Computed values

| compound | space group | system | method | remark | result | measured |
|---|---|---|---|---|---|---|
| monoclinic Sb2OSSe | No. 12 | - | BEEF-vdW | - | V/N 25.1 Å^3/atom | - |
| orthorhombic Hg3BeSeTe3 | No. 25 | - | DFT-HSE06 | - | theoretical band gap 0.57 eV | - |
| hexagonal Tl3CO3F | No. 176 | - | DFT-r2SCAN | - | V/N 18.4 Å^3/atom | Tl3CO3F (P21/m): volume 18.27 Å³/atom (diffraction) |
| orthorhombic Ca3YLu2Ir6 intermetallic | No. 65 | - | DFT-PBEsol | - | V/N 18.8 Å^3/atom | - |
| hexagonal Ru5Cu3 intermetallic | No. 187 | - | DFT-PBEsol | - | wavenumber of the lowest-lying optical phonon at the Brillouin zone centre (negative if imaginary) 58.46 cm-1 | - |
| tetragonal AcSBr | No. 129 | uniaxially strained by -2.4% along [001] | vdW-DF2 | - | theoretical direct band gap 3.291 eV | - |
| rhombohedral cadmium lead selenide Cd3PbSe4 | No. 160 | - | DFT-r2SCAN | without LO-TO splitting | highest-frequency Γ mode without LO–TO splitting 192 cm-1 | - |
| triclinic In4SiGe3O14 | No. 1 | - | DFT-r2SCAN | doubtful: the cell isn't fully relaxed | theoretical band gap 2.86 eV | - |
| trigonal MoSiGe | No. 153 | at a pressure of 9 GPa | DFT-PBEsol | - | theoretical band gap 0.00 eV | - |
| orthorhombic W2RuAl intermetallic | No. 65 | - | LDA (VWN) | doubtful | average band velocity magnitude at E_F 3.735 10⁵ m/s | - |
| tetragonal lead cadmium selenide Pb6CdSe7 | No. 139 | - | PET-OMAD-S (machine-learned potential) | - | V/N 27.6 Å^3/atom | - |
| KLi2AsBr6 | R-3 | - | DFT-PBEsol | - | C13 5.83 GPa; C33 18.17 GPa; C44 4.64 GPa; VRH Poisson's ratio 0.265; longitudinal sound velocity v_l (polycrystalline) 2.650 km s⁻¹; transverse elastic wave velocity in the polycrystal 1.499 km s⁻¹ | - |